Simulation summary

NaMnP (Pnma) by r2SCAN => volume 17.9 Å³/atom
Sc₄Ir₇Sn₆ (Im3̄m, #229) by PBE => volume 18.7 Å³/atom
LiInS₂ (R3̄m, #166) by r2SCAN => volume 18.8 Å³/atom; vs experiment: LiInS2 (Pna21): volume = 22.43 Å³/atom (diffraction)
LiZnBO3 (P-1) by r2SCAN => volume 9.9 Å³/atom
Li2AgTl (F-43m) by r2SCAN => volume 18.2 Å³/atom
SrTiWO₆ (F4̄3m, #216) by r2SCAN => volume 12.8 Å³/atom
Ti₂CuAg (Pmma, #51) by optB86b-vdW => volume 15.7 Å³/atom
YHf₃N₄ (P3̄m1, #164) by r2SCAN => volume 12.2 Å³/atom
K₂CeGa₆ (R3̄m, #166) by r2SCAN => volume 26.0 Å³/atom
Ca8NiC (P-3m1) by r2SCAN => volume 34.5 Å³/atom
RbPdCrF₆ (F4̄3m, #216) by r2SCAN => volume 15.2 Å³/atom
V₂O₅ (C2/m, #12) by r2SCAN => volume 13.8 Å³/atom; vs experiment: volume = 12.42 Å³/atom (diffraction)
Ni₃TlGeS₂ (R3̄m, #166) by r2SCAN+rVV10 => volume 15.4 Å³/atom
ZnPS₃ (I4₁, #80) by r2SCAN => volume 45.3 Å³/atom
KNaO (P4/nmm, #129) by r2SCAN => volume 17.4 Å³/atom
KMnWF₆ (R3, #146) by r2SCAN+U => volume 16.0 Å³/atom
ScInF6 (R-3) by r2SCAN0 => volume 16.0 Å³/atom
TlCuSb₂Te₄ (Cmc2₁, #36) by PBEsol => volume 30.0 Å³/atom
KNa(NO3)2 (R-3) by r2SCAN => volume 14.2 Å³/atom
MnNi₄Al (Cmcm, #63) by PBE => volume 11.6 Å³/atom
Bi₂NiMnO₆ (R3, #146) by r2SCAN+U => volume 11.8 Å³/atom
Rb2TiIrO6 (Cmc21) by r2SCAN => volume 13.9 Å³/atom
K₂Cr₂NF₅ (P4/mmm, #123) by r2SCAN+U => volume 12.6 Å³/atom
Eu7O7Br4 (R3m) by PBE => volume 21.9 Å³/atom
Ca₂AsBr (R3̄m, #166) by HSEsol => volume 27.6 Å³/atom
CoTcO3 (Fddd) by r2SCAN+U => volume 11.0 Å³/atom
LuMgPd (P6̄2m, #189) by r2SCAN => volume 20.6 Å³/atom
NiCN₂ (P6₃/mmc, #194) by r2SCAN+rVV10 => volume 9.7 Å³/atom; vs experiment: volume = 9.98 Å³/atom (293 K, diffraction)
Mg₂BeF₆ (P312, #149) by r2SCAN0 => volume 9.3 Å³/atom
NaB3O5 (Cc) by PBE => volume 10.6 Å³/atom; vs experiment: NaB3O5 (P21/c): volume = 11.12 Å³/atom (diffraction)
Na2TiF6 (P-3m1) by r2SCAN => volume 13.3 Å³/atom; vs experiment: volume = 13.93 Å³/atom (diffraction)
Li₂Pd₂O₃ (P1̄, #2) by r2SCAN => volume 11.2 Å³/atom